formula & space group & case & theory & theoretical band gap [eV] & experimental value \\
\hline
tetragonal Mo4CuGa & I422 & - & HSE06 & 0.0 & - \\
monoclinic ordered SrLaAgSe2.5S0.5 & C2/m & - & DD-RSH-CAM+SOC & 2.1 & - \\
orthorhombic AuSbS3 & Cmc21 & - & r2SCAN+D3(BJ) & 0.6 & - \\
tetragonal ordered AlAs0.8Sb0.2 & I-4m2 & -0.5% uniaxial strain along [001] & DD-RSH-CAM & 1.8 & - \\
hexagonal K2AgCuTe2 & P-6m2 & - & evGW@r2SCAN & 1.5 & - \\
tetragonal Y2BiO2 & I4/mmm & +4.5% uniaxial strain along [100], other dimensions held & HISS & 0.0 & unstrained Y2BiO2 (I4/mmm): band gap 0 eV (a metal, no gap) \\
rhombohedral ordered Sc0.4In0.4Al0.2N & R3m & on the lattice of Sc2Ga2AlN5 & HISS & 3.7 & - \\
monoclinic RuSi & C2/m & - & LDA & 0.0 & RuSi (P213): band gap 0.31 eV (activated resistivity) \\
trigonal SrMg2N2 & P-3m1 & +2% biaxial strain in the (0001) plane, other dimensions held & r2SCAN0 & 3.8 & - \\
GaAl2PAs2 & I-4m2 & - & HSE06@PBE & 2.0 & - \\
monoclinic Cu3NCl2I & Pm & - & AM05 & 0.0 & - \\
tetragonal NaAgCdSnS4 & I-4 & - & vdW-DF3-opt2 & 0.8 & - \\
orthorhombic BeZnSe2 & Pmc21 & - & HSE06 & 3.5 & - \\
orthorhombic Ga2SeTe2 & Imm2 & at 4 GPa & HSE06 & 1.7 & Ga2SeTe2 (defect zincblende with ordered vacancy planes, F-43m) at ambient pressure: band gap 1.22 eV (optical transmission and reflectance) \\
Y3GaN & Pm-3m & - & vdW-DF-cx & 0.0 & - \\
orthorhombic ordered Ba0.5Sr0.5Mg2 & Imm2 & - & HISS & 0.0 & - \\